crystal  space group  case  theory  remark  result  measured
Ca2LiO2Br  R-3m  -  r2SCAN+D4  without LO-TO splitting  highest phonon wavenumber at q = 0 (without LO–TO splitting) 817 cm^-1  -
Sc6In2O (scandium indium oxide)  Fm-3m  -  HSE06  doubtful: it includes the strain energy of another functional's geometry  ΔHf -0.98 eV/atom  -
NiSi (nickel silicide)  P4/nmm  -  MS1  -  cell volume per atom 11.3 Å^3/atom  NiSi (Pnma): volume 12.15 Å³/atom (diffraction)
Mg2Pd  I4/mcm  -  PBEsol  -  ΔHf -0.52 eV/atom  -
ordered Ti3ZnAl0.5In1.5  I4mm  -  PBEsol  -  bulk modulus 115 GPa  -
Ca2MgAl6C6 (calcium magnesium aluminum carbide)  P-31m  -  r2SCAN  -  harmonic average of the effective mass of holes over crystal directions 0.503 m₀; max. Γ phonon freq. (computed cell) 709.6 cm^-1; E_mix (ref. MgAl2C2 and CaAl2C2, both P-3m1) 16.96 meV atom⁻¹  -
CuZn2AlS4  I-42m  -  optB88-vdW  -  electron effective mass 0.18 m₀  -
La-Zn-Ga-Al compound LaZn2GaAl  Imm2  -  r2SCAN  -  lowest ω_opt(Γ) (< 0 if imaginary) 86.01 cm^-1  -
Li-Ti-Pt-Al compound LiTiPtAl  F-43m  -  PET-OMat-S (machine-learned potential)  -  cell volume per atom 14.5 Å^3/atom  -
HgBiP  P3m1  on the lattice of HgSbP  HSE06  -  calculated Eg 0.00 eV  -
Zr-Ni compound ZrNi5  Cmmm  uniaxial strain ∥ [010]: +1.6%  r2SCAN  -  maximum distance from Zr to its first-shell neighbors 2.645 angstrom; average lateral strain -0.612 %  -
Zr6Al3CN2  C2/m  -  AM05  -  cell volume per atom 16.4 Å^3/atom  -
wolframite-type MgMoO4  P2/c  -3.6% biaxial strain in the (001) plane  HSE06+BSE  -  electron–hole binding energy of the lowest direct excitonic state 0.782 eV; energy of the lowest optically active exciton 3.348 eV; n at 589 nm including e–h interaction 2.416  unstrained MgMoO4 (C2/m): refractive index 1.82 (powder, at 589 nm, least principal value, grain immersion in white light)
Ca-Au-Zn-In compound CaAu4ZnIn  I-4m2  -  r2SCAN  -  density of electronic states g(E) within roughly 0.2 eV on either side of the Fermi level 0.354 states/eV per atom  -
YCuSe2 (yttrium copper selenide)  C2/m  -  PBEsol  doubtful  direction-averaged optical dielectric constant 10.24; static refractive index n(0) averaged over directions 3.201  -
Fe3CoMn2  P4/mmm  at 10 GPa  MEAM (force field)  without LO-TO splitting  highest phonon wavenumber at q = 0 (without LO–TO splitting) 293 cm^-1  -